In experiments on MoSe2 (1H monolayer, P63/mmc), the electron mass is 0.8 m_e (monolayer, temperature dependence of Shubnikov-de Haas oscillation amplitude). Within LAK, 3R-MoSe$_2$ (ε_[0001] = +2%, uniaxial) is found to have an electron band mass of 0.59 m_0.

Within r2SCAN meta-GGA, orthorhombic CuV$_2$ in Fmmm, #69 ((001) biaxial strain, ε = +2.4%) is found to have a volume per atom of 13 Å3/atom.

Within DFT-LDA, triclinic C$_6$H$_8$O$_4$ in P1, #1 (at a pressure of 4 GPa) (remark: doubtful) is found to have a hole effective mass m$_h$* harmonically averaged over directions of 4.195 m_0.

Within rVV10, monoclinic C$_{10}$H$_8$N$_2$O$_2$ in P2$_1$/c, #14 is found to have a crystal density of 1.470 g/cm3, an average nearest-neighbor distance of 1.214 Å, a lattice parameter a of 7.391 Å, a lattice parameter b of 6.708 Å, a unit-cell parameter c of 9.065 Å and a β (conventional cell) of 108.9 degrees.

Within DFT (PBEsol), tetragonal TiCaO$_3$ in I4/mcm, #140 (remark: doubtful) is found to have a hole effective mass m$_h$* harmonically averaged over directions of 1.968 m_0.

HfZr4In in Cmmm was studied in DFT-LDA (remark: doubtful: it includes the strain energy of another functional's geometry), where its E$_f$ equals -0.1 eV atom⁻¹.

Within evGW0@r2SCAN, trigonal Al$_4$Ga$_2$As$_5$P in P3m1, #156 is found to have a calculated smallest valence-to-conduction band gap at the same k-point of 2.199 eV and a median photon energy of the optical transitions of 5.487 eV.

Within HSEsol+SOC, Cs$_{2}$ZnSi in Cmcm (-2% biaxial strain in the (001) plane) is found to have an electron band mass of 0.48 m_0.

Within HSE06 hybrid DFT, BeZnSe2 in Cm is found to have a lattice parameter a of 12.66 Å, a lattice parameter b of 3.815 Å, a unit-cell parameter c of 6.679 Å, a crystal density of 4.850 g/cm3, an average nearest-neighbor distance of 2.289 Å and a β (conventional cell) of 99.54 degrees.

tetragonal Pd$_4$Pt$_2$ZrHf in P4/mmm, #123 ((110) biaxial strain, ε = +0.8%) was studied in r2SCAN meta-GGA (remark: doubtful: the average over energy may be far from the value at the Fermi level itself, and can even change the other way), where its N(E) within ~0.2 eV of E$_F$ equals 0.264 states/eV per atom.

tetragonal KHCl$_2$ in I4/mcm, #140 was studied in RPA@r2SCAN, where its E$_f$ equals -1.4 eV atom⁻¹.

Within DFT-LDA, trigonal Sn$_2$Pb$_3$MgSe$_6$ in P3m1, #156 (ε_[11$\bar{2}$0] = -1%, uniaxial) is found to have a calculated VBM–CBM gap of 0.0 eV.

cubic Al$_2$Ni in Fm$\bar{3}$m, #225 was studied in PET-OMat-S (machine-learned potential), where its Voigt–Reuss–Hill shear modulus equals 37.20 GPa, its polycrystalline Young's modulus (Hill) equals 99.94 GPa, its c$_{11}$ equals 154.3 GPa, its c$_{12}$ equals 82.34 GPa, its c$_{44}$ equals 38.03 GPa and its isotropic Poisson ratio (VRH) equals 0.343.

PbZrO3 in R-3c was studied in N12, where its E$_f$ equals -2.5 eV atom⁻¹.

monoclinic C$_5$FeS$_5$ in C2/c, #15 (at a pressure of 2 GPa) was studied in HSE12, where its calculated VBM–CBM gap equals 2.7 eV.

Within DFT-LDA, trigonal Po in P3$_2$21, #154 is found to have a N(E) within ~0.2 eV of E$_F$ of 0.131 states/eV per atom.